| Formula | Symmetry | System | Theory | Cell volume per atom [Å^3/atom] | experiment |
|---|---|---|---|---|---|
| Cu2CdSnS2Se2 | Amm2 | - | PET-MAD-S 1.6 (machine-learned potential) | 23 | - |
| MoH3F3 | R3m, No. 160 | at 8 GPa | r2SCAN+D3(BJ) | 8 | - |
| In3Y4BN8 | P3m1, No. 156 | at 2.5 GPa | hybrid DFT (HSE06) | 15 | - |
| SrBi2O4 | C2/m | - | r2SCAN+D3(BJ) | 18 | - |
| Ge4SPoTe2 | Fmm2 | - | DFT (r2SCAN) | 27 | - |
| N | Immm, No. 71 | at 4.5 GPa | DFT (LDA) | 13 | - |
| CuS2C2O6F6 | P-1, No. 2 | - | SevenNet-0+D3(BJ) (machine-learned potential) | 13 | volume = 13.02 Å³/atom (diffraction) |
| Hg2Zn2S3Te | R3m, No. 160 | (11-20) biaxial strain, ε = -1% | DFT (r2SCAN) | 25 | - |
| A-type Dy2O3 | - | - | DFT-PBEsol | 13 | Dy2O3 (Ia-3): volume = 15.01 Å³/atom (diffraction) |
| SrRuO3 | Pnma, No. 62 | - | DFT (r2SCAN) | 12 | volume = 12.08 Å³/atom (diffraction) |
| Cs2LiGaF6 | Fm-3m, No. 225 | - | DFT (r2SCAN) | 15 | Cs2LiGaF6 (P-3m1): volume = 17.20 Å³/atom (diffraction) |
| Hf3NbMn4 | Pmmm, No. 47 | - | DFT-PBEsol | 15 | - |